Simulation summary

formula	symmetry	case	observed	theory	remark	result
Zr2InC MAX phase	P63/mmc	-	a = 3.34, c = 14.91 Å (MAX phase), density = 7.1 g/cm³	DFT-r2SCAN	-	lattice parameter a 3.364 Å; length of lattice vector c 15.04 Å; theoretical density 6.970 g/cm3; mean distance to the closest neighbouring atom 2.523 Å; shortest center-to-vertex distance in the In coordination polyhedron 3.184 Å; longest In–X distance (X = first-shell neighbor) 3.364 Å
NbNiAl2	I-4m2	-	-	DFT-PBE	-	mean density of states in a window of roughly ±0.2 eV centred on EF 0.845 states/eV per atom; ⟨vF⟩ 2.963 10⁵ m/s
Fe₃PdB₂	Fmm2, no. 42	-	-	PET-OMat-S (machine-learned potential)	-	minimum optical phonon frequency ω_min at the Γ point (imaginary modes negative) -163.5 cm^-1
SnWO₅	I4mm, no. 107	-	-	DFT-PBE	doubtful	mh* (harmonic average over directions) 1.564 m₀
CoNiCu	C2, no. 5	(010) plane strained biaxially by -3%	-	DFT-PBEsol	-	net magnetization 0.7 Bohr magnetons per atom
Zr3Ti3C4	P3m1	-	-	DFT-PBEsol	-	V/N 14 Å3/atom
SiIn	Fm3̄m, no. 225	-	-	DFT-PBE	-	theoretical density 5.291 g/cm3; mean distance to the closest neighbouring atom 2.820 Å; lattice parameter a 5.640 Å; shortest In–X distance (X any atom) 2.820 Å
Zr₂GeSiO₈	P3, no. 143	ε_[112̄0] = -1.5%, uniaxial	-	HSE06@PBE	-	computed smallest direct gap 6.289 eV
Heusler YCu2In	Fm-3m	-	a = 6.601 Å (diffraction)	DFT-PBEsol	-	lattice parameter a 6.538 Å; theoretical density 7.861 g/cm3; mean distance to the closest neighbouring atom 2.831 Å
Lu₂TaNbO₈	P2, no. 3	-	-	LAK	-	electron effective mass m* 4.09 m₀
BaHgGeSe₄	Ama2, no. 40	-	band gap = 2.49 eV (powder)	HSE06@PBE	-	computed smallest direct gap 2.220 eV
Pb2ZrSnO6	R3m	-	-	PBE0@PBE	doubtful: the step to a band edge, which was taken from another method's bands, may not hold here	computed energy band gap 5.1 eV
InGaAlAs₃	P1, no. 1	-	-	PBE+D3(BJ)	doubtful: it includes the strain energy of another functional's geometry	ΔE vs. Cm order 2.595 meV atom⁻¹
CuCo	R3̄m, no. 166	constrained to the RhCo lattice	-	DFT-PBEsol	doubtful	mean density of states in a window of roughly ±0.2 eV centred on EF 1.094 states/eV per atom
Al₆AsP₂Sb₃	Cm, no. 8	ε_[001] = -1.6%, uniaxial	-	DFT-PBE	-	electron effective mass m* 0.13 m₀
CdSnO₃	C2/m, no. 12	(010) plane strained biaxially by -2%	unstrained CdSnO3 (Pnma): optical gap = 3.0 eV (at an unstated temperature)	AM05	-	computed smallest direct gap 0.301 eV
CaSn	Cmcm, no. 63	-	a = 4.81, b = 11.54, c = 4.35 Å (base-centered orthorhombic Cmcm, single crystal, single-crystal X-ray diffraction, on the paper's own axes)	DFT-PBEsol	-	theoretical density 4.490 g/cm3; mean distance to the closest neighbouring atom 3.063 Å; lattice parameter a 4.734 Å; cell length b 11.46 Å; length of lattice vector c 4.329 Å; avg. NN distance at the Sn site (2 neighbors) 2.913 Å
HfTiCo₃GeSi₃	Pm, no. 6	shear strain of +6.75% between the [010] and [001] directions	-	DFT-PBE	-	mean distance to the closest neighbouring atom 2.380 Å; shortest center-to-vertex distance in the Hf coordination polyhedron 2.612 Å; longest Hf–X distance (X = first-shell neighbor) 3.187 Å
TlSbO₂	P4mm, no. 99	(001) plane strained biaxially by -0.75%	-	MACE-MPA-0+D3(BJ) (machine-learned potential)	-	elastic strain energy 0.778 meV atom⁻¹; mean biaxial stress (tension positive) -0.839 GPa
Sc₃InN₄	P2₁/m, no. 11	uniaxially strained by +1.5% along [100], zero transverse strain	-	DFT-PBE	-	computed smallest direct gap 0.928 eV
CdZn₄S₅	R3m, no. 160	(0001) plane strained biaxially by -1.2%	CdZn4S5 (alloy, F-43m): band gap = 3.25 eV (film, 190 nm, optical absorption)	DFT (LDA)	-	computed smallest direct gap 1.361 eV
HfZrSn₂S₈	C2/m, no. 12	-	-	DFT-PBE	-	ΔHf -0.9 eV atom⁻¹
RbV2O5	Pmmn	-	-	WC	-	largest single-site spin moment (m_max) 0.540 μ_B
Ti₂TaVC₄	C2/m, no. 12	(001) plane strained biaxially by -4.5%	-	DFT-PBE	-	mean density of states in a window of roughly ±0.2 eV centred on EF 0.345 states/eV per atom
Ga₂NAs	F4̄3m, no. 216	-	-	DFT-HSE06	-	computed energy band gap 0.0 eV
InAlAs₂	P4/mmm, no. 123	-	-	WC	-	ΔHf -0.1 eV atom⁻¹
GeS	R3m, no. 160	ε_[0001] = -2%, uniaxial	unstrained GeS (amorphous): density = 3.31 g/cm³	DFT-PBEsol	-	lattice parameter a 3.778 Å; length of lattice vector c 9.282 Å; theoretical density 4.546 g/cm3; mean distance to the closest neighbouring atom 2.573 Å; shortest center-to-vertex distance in the Ge coordination polyhedron 2.573 Å; strain averaged over the two transverse directions 0.457 %
cubic PbMoO₃	-	P = 6 GPa	-	DFT-PBEsol	-	minimum optical phonon frequency ω_min at the Γ point (imaginary modes negative) 62.58 cm^-1
Cs₃Bi	Fm3̄m, no. 225	P = 2 GPa	-	DFT (LDA)	-	V/N 40 Å3/atom
cubic perovskite PbSnO3	Pm-3m	-	PbSnO3 (Fd-3m): band gap = 2.8 eV (powder, UV-vis diffuse reflectance)	DFT-r2SCAN	-	computed smallest direct gap 3.385 eV
wurtzite GaP	P63mc	-	GaP (zincblende, F-43m): hole mass = 0.5 m_e (300 K)	PBE+D3	-	mh* (harmonic average over directions) 0.243 m₀
CoNi2TeO6	R3	+4.5% shear strain between [11-20] and [0001]	-	DFT-PBE	-	mean distance to the closest neighbouring atom 1.997 Å; shortest center-to-vertex distance in the Ni coordination polyhedron 2.010 Å; longest Ni–X distance (X = first-shell neighbor) 2.174 Å